First-principles data

Formula  Symmetry  Case  Method  Remark  Result  experiment
Cu2 Ge1 Se4 Sr1  Ama2  Bi on the Ge site (Bi_{Ge}), 1 in 4  DFT-PBEsol  -  computed widest gap near the Fermi level 0.476 eV; computed gap between filled and empty levels 0.000 eV  -
Ca1 Ge3 S4  Pm  neutral Ca monovacancy (V_{Ca}), 32-atom cell  rVV10  -  computed widest gap near the Fermi level 0.781 eV; computed gap between filled and empty levels 0.000 eV  -
ordered TiPtGe0.6Si0.4  Cm  -  r2SCAN+rVV10  -  computed widest gap near the Fermi level 1.091 eV; computed gap between filled and empty levels 1.091 eV  -
N1 O2 Sr1 Ta1  P4mm  -  DD-RSH-CAM  -  computed widest gap near the Fermi level 3.242 eV; computed gap between filled and empty levels 3.242 eV  N1 O2 Sr1 Ta1 (perovskite, I4/mcm): optical gap = 2.1 eV (powder, 298 K, diffuse reflectance onset)
Ga1 Na1 Te2  I-42d  -  DFT-HSE06  -  computed widest gap near the Fermi level 2.340 eV; computed gap between filled and empty levels 2.340 eV  -
Sc5Ga2N7  C2/m  -  r2SCAN+rVV10  -  computed widest gap near the Fermi level 1.079 eV; computed gap between filled and empty levels 1.079 eV  -
ordered Cd0.5Hg0.25Zn0.25S  P-4m2  -  mTASK  -  computed widest gap near the Fermi level 2.134 eV; computed gap between filled and empty levels 2.134 eV  -
Ag2 Se3 Sn1  Fdd2  -  optB86b-vdW  -  computed widest gap near the Fermi level 0.424 eV  Ag2 Se3 Sn1 (phase not stated): band gap = 0.81 eV (293 K, photoelectric measurements)
Ba2 Ge2 Mg1 O7  P-42_1m  Sn on the Ge site (Sn_{Ge}), 1 in 4  DFT-HSE06  -  computed widest gap near the Fermi level 4.986 eV; computed gap between filled and empty levels 4.986 eV  -
rhombohedral aluminium carbide  -  -  DFT-HSE06  -  computed widest gap near the Fermi level 2.167 eV; computed gap between filled and empty levels 2.167 eV  band gap = 2.3 eV (single crystal, optical absorption)
F6 Ga1 Rb3  P-1  Cd on the Ga site (Cd_{Ga}), 1 in 4  DFT-HSE06  -  computed widest gap near the Fermi level 5.702 eV; computed gap between filled and empty levels 1.044 eV; net spin moment of the cell 1 μB; largest spin moment on one atom 0.257 μB  -
rhombohedral KNbO3  R3m  Se substituting for O, 1 in 21  PBE0  -  computed widest gap near the Fermi level 3.299 eV; computed gap between filled and empty levels 3.299 eV  -
F2 Fe1 O2 Sb1  C2/c  Se on the O site (Se_{O}), 1 in 12  DFT-HSE06  -  computed widest gap near the Fermi level 1.793 eV; computed gap between filled and empty levels 1.793 eV; net spin moment of the cell 0.000 μB; largest spin moment on one atom 4.224 μB  -
Ag1 As1 O1 S1  P2_1  neutral As-on-S antisite (As_{S}) (site 1 of 2), 32-atom cell  rVV10  -  computed widest gap near the Fermi level 1.115 eV; computed gap between filled and empty levels 0.000 eV  -
ordered In0.125Al0.875P0.125As0.875  Cm  -  r2SCAN+rVV10  -  computed widest gap near the Fermi level 1.659 eV; computed gap between filled and empty levels 1.659 eV  -
bismuth tantalate  Pnc2  -  evGW@r2SCAN  -  computed widest gap near the Fermi level 4.912 eV; computed gap between filled and empty levels 4.912 eV  BiTaO4 (P-1): band gap = 3.06 eV (powder, UV-vis diffuse reflectance)
ordered In0.75Ga0.25S  Pm  -  DFT-HSE06  -  computed widest gap near the Fermi level 1.914 eV; computed gap between filled and empty levels 1.914 eV  -
F5 Ga1 Hf1  C2/c  Ta on the Hf site (Ta_{Hf}), 1 in 4  DFT-PBEsol  -  computed widest gap near the Fermi level 2.545 eV; computed gap between filled and empty levels 0.754 eV  -
W2SnS4Se2  -  sheet  SCAN  -  computed widest gap near the Fermi level 0.565 eV; computed gap between filled and empty levels 0.565 eV  -
rutile stannic oxide  P4_2/mnm  Zn on the Sn site (Zn_{Sn}), 1 in 8  DFT-HSE06  -  computed widest gap near the Fermi level 2.206 eV; computed gap between filled and empty levels 0.157 eV; net spin moment of the cell 2 μB; largest spin moment on one atom 0.290 μB  undoped SnO2 (P42/mnm): band gap = 3.47 eV (298 K)
Fe1 O5 P1 Zn1  P-1  neutral Fe-on-Zn antisite (Fe_{Zn}), 32-atom cell  r2SCAN+rVV10  -  computed widest gap near the Fermi level 0.920 eV; computed gap between filled and empty levels 0.089 eV  -
Bi1 Sb5 Se6 Te3  P1  neutral Se monovacancy (V_{Se}) (site 4 of 6), 30-atom cell  LAK  -  computed widest gap near the Fermi level 0.352 eV; computed gap between filled and empty levels 0.211 eV  -
Al5 Ga2 P2 Sb6 Si1  P1  far pair  DFT-HSE06  -  computed widest gap near the Fermi level 0.507 eV; computed gap between filled and empty levels 0.000 eV  -
ordered In0.2Ga0.8P0.8Sb0.2  Imm2  neutral Ga-on-P antisite (Ga_{P}) (next to 4 Ga), 30-atom cell  DFT-HSE06  doubtful: the moment doesn't fit the electron count, so bands are partly filled on this k-mesh  computed widest gap near the Fermi level 0.650 eV; computed gap between filled and empty levels 0.000 eV; net spin moment of the cell 1 μB; largest spin moment on one atom 0.093 μB  -
Mg5MnS6  C2/m  neutral F interstitial, 36-atom cell  DFT-HSE06  -  computed widest gap near the Fermi level 1.740 eV; computed gap between filled and empty levels 1.168 eV; net spin moment of the cell 14 μB; largest spin moment on one atom 4.560 μB  -
YAgSe2  P-421m  Ba substituting for Y, 25% Ba  DFT-HSE06  -  computed widest gap near the Fermi level 1.802 eV; computed gap between filled and empty levels 0.000 eV  -
Rb2AgBiCl6  I4/m  S substituting for Cl (4-fold site), 1 in 18  DFT-PBEsol  -  computed widest gap near the Fermi level 1.635 eV; computed gap between filled and empty levels 0.000 eV  -
MgVO3  Cmcm  Ta substituting for V, 1 in 6  DFT-r2SCAN  -  computed widest gap near the Fermi level 2.126 eV; computed gap between filled and empty levels 0.224 eV  -
Cd2ZnTe3  Cc  -  DFT-HSE06  -  computed widest gap near the Fermi level 1.693 eV; computed gap between filled and empty levels 1.693 eV  -
Al4 Cu1 In1 O8  F-43m  -  HISS  doubtful  computed widest gap near the Fermi level 2.615 eV  -
Br3 In1 Tl1  R3  Hg on the In site (Hg_{In}) (site 2 of 2), 1 in 6  DFT-HSE06  -  computed widest gap near the Fermi level 0.432 eV; computed gap between filled and empty levels 0.000 eV  -
delafossite AgInO2  R-3m  Ta substituting for Ag, 1 in 7  DD-r2SCANH  -  computed widest gap near the Fermi level 0.620 eV; computed gap between filled and empty levels 0.620 eV; net spin moment of the cell 2 μB  undoped AgInO2 (R-3m): optical gap = 1.9 eV (optical onset)